Simulation summary

* AsNbO4 (Cmmm): DFT-LDA computed electronic band gap 0.23 eV
* otavite (CdCO3): HSE06@PBE computed electronic band gap 4.37 eV
* antifluorite K2Se (Fm-3m), -1.5% (001) biaxial strain: PBEsol+SOC computed electronic band gap 2.03 eV
* cubic BaZrO3 (Pm-3m), started as Pm-3m: DFT (PBE) computed electronic band gap 3.24 eV; vs lab value: optical gap = 4.76 eV (assuming an indirect gap, at an unstated temperature, from a Tauc plot of transmission, on a single crystal)
* SnSiO4 (Cmmm): HSE06 hybrid DFT computed electronic band gap 3.71 eV
* ZrTiO4 (I-4m2), biaxially strained by +2% in the (001) plane, cell otherwise fixed: GW (G0W0 from PBE) computed electronic band gap 3.55 eV; vs lab value: unstrained ZrTiO4 (alloy, Pbcn): band gap = 3.65 eV (diffuse reflectance at room temperature)
* TiIrO4 (I-4m2): DFT (PBE) computed electronic band gap 0.00 eV
* Li2CaSi (Fm-3m): DFT (PBE) computed electronic band gap 0.00 eV